Relaxed structures from a DFT study of N on O's site in ZrO2 (P21/c); threefold O site

They can include metastable forms, forms that only their symmetry keeps from distorting, and reference structures, such as a clean host or a free molecule. Many lattices were held, and may come from another functional.

A supercell with the defect (1 N, 47 O and 24 Zr atoms, charge -1), relaxed in HSE06:
72
Lattice="6.0068 -5.2037 -5.2576 6.0068 5.2037 -5.2576 9.4308 0 5.2269" pbc="T T T"
Zr 12.949 0.248 -8.937
O 11.27 1.339 -8.027
O 11.798 -1.359 -7.778
O 8.517 0.875 -7.083
N 13.661 0.885 -7.091
Zr 10.257 -0.207 -6.799
Zr 15.344 -0.193 -6.815
Zr 7.348 -2.821 -6.362
Zr 7.339 2.387 -6.352
O 14.222 -1.763 -6.077
O 9.061 -1.704 -6.067
O 9.062 3.477 -6.08
O 10.911 1.26 -5.376
O 16.072 1.276 -5.383
O 11.393 -1.263 -5.15
O 6.245 -1.262 -5.147
O 16.537 -1.271 -5.144
O 6.232 3.926 -5.148
O 8.127 -3.49 -4.505
O 8.103 1.71 -4.466
O 13.22 1.764 -4.415
Zr 9.824 -2.383 -4.174
Zr 14.965 -2.385 -4.182
Zr 9.835 2.82 -4.172
Zr 14.961 2.83 -4.175
Zr 17.197 0.219 -3.756
Zr 6.911 0.214 -3.736
Zr 12.058 0.228 -3.748
O 13.779 -0.871 -3.464
O 18.911 -0.888 -3.466
O 8.638 4.296 -3.462
O 8.626 -0.896 -3.434
O 10.509 -3.861 -2.769
O 5.344 1.328 -2.758
O 10.482 1.334 -2.758
O 15.626 1.341 -2.766
O 5.814 -1.339 -2.53
O 10.957 -1.336 -2.526
O 16.094 -1.335 -2.536
O 10.982 3.855 -2.541
O 12.822 -4.321 -1.832
O 2.535 0.887 -1.839
O 7.668 0.881 -1.843
O 12.804 0.876 -1.836
Zr 14.53 -0.216 -1.555
Zr 4.252 -0.225 -1.535
Zr 9.389 -0.221 -1.541
Zr 6.502 -2.856 -1.127
Zr 11.624 -2.826 -1.119
Zr 6.483 2.382 -1.112
Zr 11.616 2.397 -1.124
O 8.197 -1.68 -0.784
O 13.345 -1.719 -0.837
O 13.341 3.487 -0.83
O 15.208 -3.924 -0.153
O 4.913 1.277 -0.137
O 10.057 1.262 -0.135
O 15.198 1.258 -0.147
O 10.54 -1.26 0.096
O 5.353 -1.23 0.114
O 12.381 -3.482 0.776
O 7.236 1.718 0.794
O 12.386 1.719 0.773
Zr 14.106 -2.387 1.066
Zr 14.108 2.826 1.066
Zr 6.048 0.21 1.52
Zr 11.204 0.221 1.499
O 7.784 -0.864 1.821
O 12.916 -0.883 1.791
O 9.635 1.338 2.485
O 10.104 -1.335 2.719
Zr 8.538 -0.215 3.717
